{"formula": "Se₄Te₂Ti₃", "sg": "#156", "case": "at 3 GPa", "xc": "MS1", "near-Fermi-level density of states (DOS, window half-width ≈ 0.2 eV) [states/eV per atom]": 0.462}
{"formula": "Fr₂H₄Pd", "sg": "#139", "xc": "DFT (PBEsol)", "V/N [A^3/atom]": 24.7}
{"formula": "Cs2NiRhS4", "sg": "P2/c", "case": "-3% uniaxial strain along [010]", "xc": "PBEsol+DMFT", "max. long-lived d moment (PM state) [Bohr magnetons]": 0.657, "largest instantaneous d-electron local moment [Bohr magnetons]": 1.218, "ratio of the quasiparticle effective mass to the band mass": 1.845}
{"formula": "O₄TiZr", "sg": "#47", "case": "-2.4% uniaxial strain parallel to [010]", "xc": "PBE0", "computed minimum direct energy gap [eV]": 4.205, "expt.": "unstrained O4TiZr (alloy, Pbcn): band gap 3.65 eV (diffuse reflectance at room temperature)"}